Calculated properties

D0a TaNi3
functional: EAM (force field)
atomic volume: 11.9 A^3/atom
expt.: volume = 12.34 Å³/atom (diffraction)

C4Cl3CoO4Pb (R3)
functional: vdW-DF-C09
atomic volume: 18.1 A^3/atom

TaNbMo8 (P4/m)
functional: DFT-PBEsol
atomic volume: 15.7 A^3/atom

AuAg (P4/nmm)
functional: WC
atomic volume: 17.3 A^3/atom

Nb2O5 (C2/m)
functional: DFT-HSE06
atomic volume: 17.6 A^3/atom
expt.: Nb2O5 (C2/c): volume = 11.91 Å³/atom (diffraction)

Au2Ga (P63/mmc)
functional: SevenNet-l3i5 (machine-learned potential)
remark: doubtful: it relaxed to a cell whose proportions differ from the given one's by over 8%
atomic volume: 17.9 A^3/atom
expt.: Au2Ga (Cmc21): volume = 16.81 Å³/atom (diffraction)

Cr3Co (Pm-3n), +1.6% uniaxial strain along [001]
functional: DFT (LDA)
remark: doubtful
atomic volume: 10.7 A^3/atom

L12-ordered Au3Cu, +1% biaxial strain in the (111) plane
functional: EAM (force field)
atomic volume: 15.4 A^3/atom
expt.: unstrained Au3Cu (Pm-3m): volume = 17.07 Å³/atom (diffraction)

WMoS2Te2 (P-3m1)
functional: rev-vdW-DF2
atomic volume: 21.5 A^3/atom

Cd2Sn2SeS3 (I4/mmm)
functional: DFT-r2SCAN
atomic volume: 23.0 A^3/atom

Rh3Ni3Ru2Al8 (P4/mmm), P4/mmm order with 50% unlike pairs
functional: r2SCAN+rVV10
atomic volume: 12.6 A^3/atom

YTaN2O (Pmc21), at 5 GPa
functional: SOGGA
atomic volume: 12.3 A^3/atom